First-principles data

## InBiO2 (P63/mmc), (10-10) surface, 14.5 Å film
HSE06 results
electronic density of states near the Fermi level (within about 0.2 eV): 0.135 states/eV per atom

## AgAlSiTe3Se (P1)
r2SCAN results
CBM effective mass: 0.55 m_0

## Ag4SbSe4 (110) surface (C2/m), 11.0 Å thin film
LDA results
computed band gap: 0.00 eV

## YRu2CP (Cmcm), (100) surface, 5.6 Å film
SOGGA results
remark: doubtful: it includes the strain energy of another functional's geometry
E_surf: 2.41 J/m2

## HfCl2Br2 (P2/c), substitutional S on the Br site (SBr), 1 out of 12
rVV10 results
net spin magnetisation per cell: 1 Bohr magnetons
maximum atom-resolved spin moment: 0.559 Bohr magnetons

## Ti2MoCo (Fm-3m)
r2SCAN results
a: 6.094 Å

## LiScTe2 (Pnnm)
PBEsol results
hole eff. mass (directional harmonic avg.): 0.218 m_0

## BaCaHf2O6 (Imm2), neutral O vacancy (site 2 of 3), 30-atom cell, from the pure elements
r2SCAN results
energy of formation: 7.03 eV

## orthorhombic MgSiN2, substitutional Na on the Mg site (NaMg), 1 out of 8
HSE03 results
computed largest energy gap near the Fermi level: 3.875 eV
computed highest occupied to lowest unoccupied eigenvalue gap: 0.828 eV
net spin magnetisation per cell: 1 Bohr magnetons
maximum atom-resolved spin moment: 0.450 Bohr magnetons
measured: undoped MgSiN2 (Pna21): band gap 5.6 eV (X-ray emission and absorption)

## Cd2ZnO3 (Imm2), substitutional Sb on the Cd site (SbCd), 1 out of 10
BEEF-vdW results
substitution energy: 0.35 eV

## CrSnO4 (I-4m2)
MACE-MPA-0 (machine-learned potential) results
remark: without LO-TO splitting
ω_max(Γ): 665 cm⁻¹

## CdHg3Se3Te (R3m)
Stillinger-Weber (force field) results
bulk modulus: 49 GPa

## Ba2PtPd (P21/m), (010) surface, 9.2 Å film
r2SCAN results
work function φ: 2.76 eV

## Ga2Ge2O7 (P2_1/c)
r2SCAN results
formation enthalpy: -1.89 eV per atom

## ilmenite LiNbO3, substitutional Gd on the Nb site (GdNb), 1 out of 8
PBEsol results
net spin magnetisation per cell: 7 Bohr magnetons
maximum atom-resolved spin moment: 6.719 Bohr magnetons

## kesterite-type Cu2ZnGeS4
PBEsol results
onset of the high-absorption region (α ≥ 10/μm): 1.608 eV
R at 589 nm: 27.42 %
refractive index n (λ = 589 nm): 2.821
extinction coefficient κ (λ = 589 nm): 0.973
refractive index n (λ = 193 nm): 2.536
extinction coefficient κ (λ = 193 nm): 2.177
measured: refractive index 2.65 (at 886 nm, variable-angle spectroscopic ellipsometry)